First-principles data

intermetallic Cr3Co (No. 223), +0.8% uniaxial strain parallel to [001]
functional: PET-OMat-S (machine-learned potential)
volume per atom: 11.3 Å^3/atom

GaInPAs (Pmm2), at 2 GPa
functional: DFT-r2SCAN
volume per atom: 23.5 Å^3/atom

Ta8CP3 (No. 89)
functional: GAM
volume per atom: 14.2 Å^3/atom

cesium lanthanum tin oxide (CsLaSn2O6) (No. 123), -1% uniaxial strain parallel to [001]
functional: SevenNet-0 (machine-learned potential)
volume per atom: 14.3 Å^3/atom

intermetallic Fe3Ni (No. 71), 8 GPa
functional: PET-OMat-S (machine-learned potential)
remark: doubtful: it relaxed to a cell whose proportions differ from the given one's by over 8%
volume per atom: 10.2 Å^3/atom

barium aluminum tin phosphide (Ba2AlSnP) (No. 11)
functional: DFT-r2SCAN
volume per atom: 35.4 Å^3/atom

palladium chromium telluride (PdCr2Te4) (No. 12)
functional: DFT-r2SCAN
remark: not the ground state
volume per atom: 24.3 Å^3/atom

zirconium molybdenum sulfide (ZrMoS4) (No. 12)
functional: rev-vdW-DF2
volume per atom: 19.5 Å^3/atom

NiRu3Co2 (Amm2), +4.5% biaxial strain in the (100) plane
functional: DFT-PBEsol
volume per atom: 12.6 Å^3/atom

intermetallic V2CrMo3Mn6 (No. 107), 1.5 GPa
functional: DFT-PBEsol
volume per atom: 12.0 Å^3/atom

cobalt platinum ruthenium silicide (Co2Pt5Ru3Si5) (No. 160)
functional: DFT-r2SCAN
volume per atom: 15.4 Å^3/atom

Be4ZnS5 (I-4m2)
functional: PET-OMat-S+D3(BJ) (machine-learned potential)
volume per atom: 15.0 Å^3/atom

Sr2Pd4As3Bi (P-4m2)
functional: DFT-r2SCAN
volume per atom: 21.3 Å^3/atom

silver bismuth telluride (AgBiTe2) (No. 166), starting from the P-3m1 structure
functional: MS0
volume per atom: 28.3 Å^3/atom
experiment: AgBiTe2 (P-3m1): volume 29.89 Å³/atom (diffraction)

intermetallic CoIr2In3 (No. 164)
functional: DFT-PBEsol
volume per atom: 16.1 Å^3/atom

cadmium lead phosphide (CdPbP2) (No. 115)
functional: rSCAN
volume per atom: 27.0 Å^3/atom

double perovskite La2MgGeO6, -2% isotropic strain within the (0001) plane
functional: DFT-r2SCAN
volume per atom: 11.4 Å^3/atom

face-centered cubic Ar, 1.5 GPa
functional: HSE06+D3
volume per atom: 32.4 Å^3/atom

lanthanum copper oxide (La2Cu2O5) (No. 55)
functional: DFT-PBEsol
volume per atom: 12.0 Å^3/atom
experiment: volume 12.44 Å³/atom (10 K, diffraction)

NaTl2SbO4 (No. 82)
functional: DFT-PBEsol
volume per atom: 19.6 Å^3/atom

Ge2H2Cl4 (No. 14)
functional: r²SCAN+D3(BJ)
volume per atom: 23.5 Å^3/atom

lead cadmium selenide (Pb3CdSe4) (No. 139)
functional: LAK
volume per atom: 29.7 Å^3/atom

Pd4InSn2Sb (Pmm2)
functional: PET-OMat-S (machine-learned potential)
volume per atom: 19.5 Å^3/atom

intermetallic MgHfZn (No. 129)
functional: PET-OMat-S (machine-learned potential)
volume per atom: 19.4 Å^3/atom